Q: What does r2SCAN give for NaLuMgWO6 (P21) (no spin)?
A: The ρ is 7.44 g/cm^3 and the energy of cohesion is 6.11 eV per atom.

Q: What does r²SCAN+rVV10 give for AgMg2GaS4 (I-42m)?
A: The bulk modulus B_0 is 65 GPa.

Q: What does Boltzmann equation in r²SCAN give for aluminum antimonide?
A: The relative coherence contribution to the lattice thermal conductivity at 300 K (BTE, r2SCAN) is 0.41 %, the anisotropy factor κ_lat(max)/κ_lat(min) at T = 300 K from the BTE with the r2SCAN meta-GGA is 1.00, the κ_lat along the lowest-conductivity axis (T = 300 K, BTE, r²SCAN) is 61.27 W/m·K, the average phonon linewidth-to-frequency ratio at 300 K from the Boltzmann transport equation with r2SCAN is 0.17 % and the average lattice thermal conductivity at 300 K from the Boltzmann transport equation with r2SCAN is 61.27 W/m·K.
As measured, AlSb (F-43m) has a thermal conductivity of 57 W/(m K) (300 K, handbook value).

Q: What does HSE06 with independent particles give for BaLaFeO4 (I4mm)?
A: The Abbe number from the HSE06 band structure is 24.8, the HSE06 high-frequency dielectric constant in the independent-particle approximation is 4.29 and the linear absorption coefficient at a wavelength of 193 nm from HSE06 hybrid-functional bands is 34.42 per μm.

Task: estimate the Boltzmann equation in r²SCAN result for MgGa2N2 (R-3m).
Answer: relative coherence contribution to the lattice thermal conductivity at 300 K (BTE, r2SCAN) 0.72 %, anisotropy factor κ_lat(max)/κ_lat(min) at T = 300 K from the BTE with the r2SCAN meta-GGA 1.00, κ_lat along the lowest-conductivity axis (T = 300 K, BTE, r²SCAN) 22.98 W/m·K, average phonon linewidth-to-frequency ratio at 300 K from the Boltzmann transport equation with r2SCAN 1.38 % and average lattice thermal conductivity at 300 K from the Boltzmann transport equation with r2SCAN 23.02 W/m·K

Task: estimate the r2SCAN result for Ru4Rh5 (R-3m).
Answer: atomic volume 13.6 Å³ per atom

Task: estimate the r2SCAN result for Ca2In2S5 (Pnma).
Answer: bulk modulus B_0 55 GPa

Q: What does r2SCAN give for La8Ge5Te (I-4)?
A: The ρ is 6.33 g/cm^3, the E_compound − E_competing phases is 20 meV/atom, the energy of cohesion is 4.86 eV per atom and the D(E_F) is 0.78 per eV per atom.

Task: estimate the r²SCAN+U result for NaCu3O2 (Ibam).
Answer: net spin moment 0.00 Bohr magnetons per atom

Q: What does r²SCAN with the coupling to phonons give for Nb3Mo2Ru (Cmmm)?
A: The Sommerfeld constant from r2SCAN with any spin-orbit coupling correction included is 12.15 mJ/(mol K²).

Q: What does strained cells' levels (r²SCAN, without spin-orbit coupling) give for Cu3Mg2SbO6 (R-3c)?
A: The conduction-band deformation potential is 5.4 eV.

Q: What does r²SCAN+rVV10 give for La2ScSi2 (P4/mbm)?
A: The formation energy per atom is -0.76 eV per atom.